| formula | symmetry | case | method | remark | result | expt. |
|---|---|---|---|---|---|---|
| InAu2Sb | P4/mmm | (110) slab, 5.6-Å-thick slab | rev-vdW-DF2 | doubtful | average DOS within approximately ±0.2 eV of the Fermi level 0.441 states/eV per atom | - |
| Sb2SSe2 | R-3m | sheet, 2 layers | r²SCAN+D4 | - | theoretical E_g^dir 0.542 eV | Sb2SSe2 (alloy, Pnma): band gap 1.25 eV (nanostructure, optical absorption) |
| IrPt2Sn4 | R-3m | (10-11) slab, 10.9-Å-thick slab | rev-vdW-DF2 | doubtful: it includes the strain energy of another functional's geometry | γ_surf 0.96 J m-2 | - |
| Y5Sc4Rh4 | I4/m | (101) surface, 7.8 Å film | HSE06 hybrid DFT | - | average DOS within approximately ±0.2 eV of the Fermi level 0.618 states/eV per atom | - |
| ordered Ge2.5Si1.5C3 | P1 | neutral interstitial germanium (Ge_i), 28 atoms per supercell, pure elements as reference | MACE-MPA-0 (machine-learned potential) | - | formation energy 3.08 eV | - |
| Sc3HfPd4 | R-3m | - | HSE06 hybrid DFT | - | average DOS within approximately ±0.2 eV of the Fermi level 0.498 states/eV per atom | - |
| TaW2Re4 | I4mm | - | DFT (PBEsol) | - | average DOS within approximately ±0.4 eV of the Fermi level 0.787 states/eV per atom | - |
| Zr2PdGa | P4/mmm | aluminum-for-gallium substitution (Al_Ga), Al doping level: 12.5% | r2SCAN meta-GGA | - | lattice parameter a 3.057 Å; unit-cell parameter c 7.861 Å; avg. dopant–NN distance (12 neighbors) 2.971 Å; relative change in volume per atom 0.146 % | - |
| Y3PtAuAgIn3 | P3 | neutral interstitial platinum (Pt_i), 27 atoms per supercell, pure elements as reference | MS-PBEl | doubtful: it includes the strain energy of another functional's geometry | formation energy 1.20 eV | - |
| ordered In0.875Ga0.125Se | R3m | - | PET-MAD-S 1.6+D3(BJ) (machine-learned potential) | - | polycrystalline shear modulus in the Voigt-Reuss-Hill approximation 16.39 GPa; E_VRH 41.64 GPa; elastic stiffness constant C11 72.86 GPa; elastic stiffness constant C12 24.32 GPa; elastic stiffness constant C13 12.54 GPa; elastic stiffness constant C33 41.72 GPa | - |
| YSc2GaO | Cmcm | - | DFT (PBEsol) | - | polycrystalline P-wave velocity 5.987 km s⁻¹; transverse wave speed c_T in a polycrystalline solid 3.551 km s⁻¹; θ_D from the mean sound velocity 451.2 K | - |
| CaPtAl4 | P21/m | zinc-for-aluminum substitution (Zn_Al) (4-fold site), 1 of 16 replaced | SCAN+rVV10 | doubtful: it includes the strain energy of another functional's geometry | substitutional energy 0.70 eV | - |
| RhSn2 | I4/mcm | arsenic-for-tin substitution (As_Sn), As doping level: 6.25% | PBEsol+DMFT | - | highest long-lived on-site d-electron moment in the paramagnetic (PM) phase 0.060 μB; maximum short-time (τ = 0) d-shell moment 1.165 μB | - |
| HgZn3S3Te | P3m1 | P substituting for Te, 1 in 4 | DFT (PBEsol) | doubtful: the moment doesn't fit the electron count, so bands are partly filled on this k-mesh | net spin magnetic moment per cell 0.556 μB; largest on-site spin moment 0.082 μB | - |
| Ca2AgCu2 | C2/c | (010) surface, 8.4 Å film | DFT-LDA | doubtful: it includes the strain energy of another functional's geometry | γ_surf 0.94 J m-2 | - |
| ordered LaPd2Sn1.5Ge0.5 | C222 | zinc-for-tin substitution (Zn_Sn) (4-fold site), 1 of 9 replaced | r²SCAN+D3(BJ) | - | average DOS within approximately ±0.4 eV of the Fermi level 0.541 states/eV per atom | - |
| LaTiAlGe2 | I-4m2 | (100) slab, 6.1-Å-thick slab | r2SCAN meta-GGA | - | theoretical bandgap energy 0.00 eV | - |
| Ta2NiPd3Au2 | C222 | - | SevenNet-0 (machine-learned potential) | - | enthalpy of formation -0.32 eV atom⁻¹ | - |
| GaS2 | P-1 | - | vdW-DF-cx | - | theoretical E_g^dir 0.972 eV | - |
| Rb3K3Cd6As5P | P31m | - | HSE06 hybrid DFT | - | E_mix (ref. RbKCd2P2 and RbKCd2As2, both P-3m1) 0.864 meV atom⁻¹ | - |
| Ca4Al6O13 | I-43m | Hg substituting for Al, 1 in 12 | WC | - | net spin magnetic moment per cell 1 μB; largest on-site spin moment 0.158 μB | - |
| D019 WIr3 | - | indium-for-tungsten substitution (In_W), 1 of 6 replaced | r2SCAN meta-GGA | - | average DOS within approximately ±0.4 eV of the Fermi level 0.434 states/eV per atom | - |
| PtTa2Se6 | - | Sn substituting for Ta in a sheet, 1 in 6 | r²SCAN+SOC | doubtful: it includes the strain energy of another functional's geometry | substitutional energy 3.21 eV | - |
| Sc2LiAl2 | P4/mbm | - | PET-OMAD-S (machine-learned potential) | - | enthalpy of formation -0.22 eV atom⁻¹ | - |